With PBE+U, we obtain for monoclinic Hf2MnLiF11 in Cm a calculated gap between occupied and unoccupied bands at the sampled k-points (may overestimate the band gap, reported as 0 below 0.1 eV) of 5.06 eV.
With PET-OMat-S (machine-learned potential), we obtain for trigonal Sn6CuNi5 in P-3m1 an average volume per atom of 17.7 A^3/atom.
With DFT (r2SCAN), we obtain for orthorhombic MoIrO5 in Amm2 (-2.4% biaxial strain in the (001) plane) (remark: doubtful) an E(ε) − E(0) of 29.48 meV per atom.
Calculations on orthorhombic TiHf4C5 in Immm (-0.8% biaxial strain in the (100) plane) with DFT (r2SCAN) yield a maximum first-shell Hf–neighbour separation r_max of 2.313 angstrom and an εzz (z normal to the (100) plane) of 0.370 %.
Calculations on tetragonal In2Zr3La3C2 in P-4m2 with DFT (PBEsol) yield a ΔHf of -0.33 eV atom⁻¹.
With PET-OMAD-S (machine-learned potential), we obtain for hexagonal NbTa2N3 in P-6m2 a ΔHf of -1.36 eV atom⁻¹.
With DFT (PBEsol), we obtain for tetragonal ZrAl2BaO6 in I-42m an electron effective mass m* of 2.14 m_e.
Calculations on hexagonal CoFe7 in P-6m2 (at 4 GPa) with DFT (r2SCAN) yield a mean density of states in a window of roughly ±0.2 eV centred on EF of 1.202 states/eV per atom.
With PBE+D3(BJ), we obtain for monoclinic Sn3HfS8 in P2/m (on the lattice of HfSn3Se8) (remark: doubtful: the gap is so narrow that the bands may be crossed or inverted) a calculated minimum vertical band gap of 0.392 eV.
With DFT (PBEsol), we obtain for monoclinic SnIn2Ag2 in Cm a unit cell dimension a of 9.708 angstrom, a lattice constant b of 4.289 angstrom, a lattice parameter c of 6.760 angstrom, a crystal density of 8.717 g cm⁻³, an average nearest-neighbor distance of 2.957 angstrom and a β (conventional cell) of 130.2 deg.
Calculations on rhombohedral GaInS2 in R3m (on the lattice of InGaSe2) with HSE06@PBE yield a calculated bandgap of 1.02 eV.
Calculations on cinnabar HgTe in P3121 (at 3 GPa) with DFT (LDA) yield an average volume per atom of 25.5 A^3/atom. Measurements on HgTe (F-43m) at ambient pressure find a volume of 34.01 Å³/atom (diffraction).
Calculations on monoclinic SnHfMg4O8 in C2/m with MACE-MPA-0 (machine-learned potential) yield a wavenumber of the lowest-lying optical phonon at the Brillouin zone centre (negative if imaginary) of 95.21 1/cm.
With PW91, we obtain for orthorhombic PtHfSi4 in Amm2 (at 4 GPa) a mean density of states in a window of roughly ±0.2 eV centred on EF of 0.461 states/eV per atom.
With PBE0@PBE, we obtain for 2H-tungsten(IV) selenide in P63/mmc (-1.2% biaxial strain in the (0001) plane) a calculated minimum vertical band gap of 3.029 eV. When unstrained WSe2 (P63/mmc) is measured, the smallest direct gap is 1.69 eV (0 K, reflectance of the A exciton).
Calculations on tetragonal RuHfSr2O6 in I4/m (-1.2% uniaxial strain along [110]) with revPBE yield a magnetic moment of 0.20 μ_B/atom.
With DFT (PBE), we obtain for rhombohedral BiLi2AsO6 in R3 a calculated minimum vertical band gap of 1.882 eV.
Calculations on hexagonal NiAuPd2Ge2 in P-6m2 with DFT (PBEsol) yield a crystal density of 11.56 g cm⁻³, an average nearest-neighbor distance of 2.538 angstrom, a unit cell dimension a of 4.242 angstrom, a lattice parameter c of 5.658 angstrom and a mean Au-site bond distance (CN = 3) of 2.449 angstrom.
Calculations on hcp metallic silver (+2.4% biaxial strain in the (10-10) plane) with DFT (r2SCAN) (remark: doubtful) yield an E(ε) − E(0) of 9.185 meV per atom.
With PET-OMAD-S (machine-learned potential), we obtain for VGe2Sb in R3m an average volume per atom of 19.1 A^3/atom.
Calculations on monoclinic Ta3Hf2V3C8 in Pm (+2% biaxial strain in the (100) plane) with DFT (PBE) yield an average volume per atom of 11.2 A^3/atom.
Calculations on LiCd in Fd-3m (on the lattice of LiAl) with PET-OMAD-S (machine-learned potential) yield a Hill-averaged shear modulus GH of 21.06 GPa, an E_Hill of 57.76 GPa, an elastic stiffness c11 of 83.23 GPa, an elastic stiffness c12 of 70.72 GPa, an elastic stiffness c44 of 44.50 GPa and a Hill-averaged Poisson ratio of 0.371.
With DFT (PBEsol), we obtain for cubic Ga4CuCdO8 in F-43m a ΔHf of -1.61 eV atom⁻¹.
With GFN1-xTB (tight binding), we obtain for orthorhombic Ni3PtSi4 in Cmc21 (-0.8% uniaxial strain along [010]) (remark: doubtful: it relaxed to a cell whose proportions differ from the given one's by over 8%) an average volume per atom of 14.6 A^3/atom.
Calculations on δ2-molybdenum mononitride with DFT (PBEsol) yield a unit cell dimension a of 2.897 angstrom, a lattice parameter c of 5.435 angstrom, a crystal density of 9.244 g cm⁻³ and an average nearest-neighbor distance of 2.155 angstrom. Measurements on MoN (phase not stated) find a density of 9.18 g/cm³.
Calculations on B3N2P in C2/m with DFT (LDA) yield an average volume per atom of 10.4 A^3/atom.
With PET-OMat-S (machine-learned potential), we obtain for rhombohedral Ti7CN6 in R-3m a K0 of 270 GPa.
With r2SCAN+D3(BJ), we obtain for hexagonal AlAg in P-6m2 (+2.4% biaxial strain in the (0001) plane) an average volume per atom of 16.6 A^3/atom. In the lab, unstrained AlAg (R-3m) shows a volume of 17.18 Å³/atom (diffraction).
Calculations on monoclinic CdSbS2Br in C2/m (+3% uniaxial strain along [100], other dimensions held) with DFT (PBEsol) yield an E(ε) − E(0) of 3.446 meV per atom and a tension-positive uniaxial stress of 1.485 GPa.
With DFT (LDA), we obtain for monoclinic Pb3GeSn2 in Cm a ΔHf of 0.15 eV atom⁻¹.
Calculations on trigonal Mo2S3Se in P-3m1 (+1% biaxial strain in the (0001) plane) with GLLB-SC yield a hole eff. mass (directional harmonic avg.) of 0.806 m_e.
With rigid-ion Morse (force field), we obtain for t-zirconium oxide (+1.2% uniaxial strain along [001]) (remark: doubtful: this method may have relaxed the cell to another structure than the given one) an average volume per atom of 11.1 A^3/atom. Experimentally, unstrained ZrO2 (P42/nmc) has a volume of 11.16 Å³/atom (diffraction).